Computed values

MoNbS4 in P-6m2, no. 187, under 0.5 GPa pressure
functional: GFN1-xTB (tight binding)
electronic density of states at the Fermi level N(E_F): 0.877 states/eV per atom

AlIn2N3 in P3m1, no. 156
functional: GW (G0W0@LDA)
computed minimum direct energy gap: 0.938 eV

GeBi2Sb2Te7 in P3m1, no. 156, (0001) plane strained biaxially by +0.5%
functional: rev-vdW-DF2
remark: doubtful: the gap is so narrow that the bands may be inverted
direction-averaged hole mass m_h (harmonic mean): 0.059 mₑ

CrTa2CN2 in P-6m2, no. 187
functional: DFT-PBEsol
crystal density: 12.54 g/cm³
avg. NN distance r_NN: 2.142 Å
a: 2.893 Å
c-axis length: 8.290 Å
mean distance d_avg of the 6 nearest atoms from the Cr site: 2.081 Å

Rb2PtF6 in P-3m1, +1.5% shear strain between [11-20] and [1-100]
functional: DFT-PBE
avg. NN distance r_NN: 2.208 Å
smallest first-neighbour distance of rubidium: 3.045 Å
maximum distance from Rb to its first-shell neighbors: 3.130 Å

antiperovskite GaCr3N in Pm-3m, no. 221
functional: DFT-PBE
lowest optical phonon frequency at Γ (imaginary shown as negative): 94.64 1/cm

stannite SnMnCu2S4, uniaxial strain ∥ [100]: -0.75%
functional: DFT-PBE
total magnetic moment per atom: 0.61 Bohr magnetons per atom
measured: unstrained SnMnCu2S4 (I-42m): saturation moment per atom = 0.5875 μB (in a saturating field, 1.4 K, vibrating-sample magnetometry)

BeLaSbO in P4/nmm, no. 129
functional: MACE-MPA-0 (machine-learned potential)
remark: doubtful: the cell is unstable against strain in DFT
polycrystalline shear modulus in the Voigt-Reuss-Hill approximation: 23.19 GPa
Hill-averaged Young's modulus: 63.18 GPa
second-order elastic constant C11: 138.9 GPa
second-order elastic constant C12: 46.63 GPa
second-order elastic constant C13: 55.29 GPa
second-order elastic constant C33: 101.6 GPa

Ga2InP2As in I-4m2, no. 119
functional: GFN1-xTB (tight binding)
polycrystalline shear modulus in the Voigt-Reuss-Hill approximation: 32.30 GPa
Hill-averaged Young's modulus: 83.93 GPa
second-order elastic constant C11: 116.7 GPa
second-order elastic constant C12: 36.65 GPa
second-order elastic constant C13: 55.22 GPa
second-order elastic constant C33: 99.02 GPa

NiAs-type BiRh
functional: CHGNet 0.3.0 (machine-learned potential)
remark: without LO-TO splitting
highest phonon wavenumber at q = 0 (without LO–TO splitting): 142 1/cm

Cd2TeS in P4/mmm
functional: DFT-PBE
atomic volume: 25.0 A^3/atom

AlB2-type TiB2, under 8 GPa pressure
functional: DFT-PBEsol
DOS near E_F (about ±0.2 eV): 0.121 states/eV per atom

CuTa in P4/mmm, no. 123
functional: PW91
DOS near E_F (about ±0.2 eV): 0.862 states/eV per atom
average Fermi velocity: 5.049 10⁵ m/s

4H-SnSe2
functional: PBE+D3(BJ)
polycrystalline shear modulus in the Voigt-Reuss-Hill approximation: 20.14 GPa
Hill-averaged Young's modulus: 50.39 GPa
second-order elastic constant C11: 101.3 GPa
second-order elastic constant C12: 29.81 GPa
second-order elastic constant C13: 16.55 GPa

Pd6PtCo7 in P4/mmm, no. 123, under 4 GPa pressure
functional: DFT-PBEsol
computed electronic band gap: 0.00 eV

Y2InSc2N5 in Immm, no. 71
functional: PET-MAD-S 1.6 (machine-learned potential)
atomic volume: 13.0 A^3/atom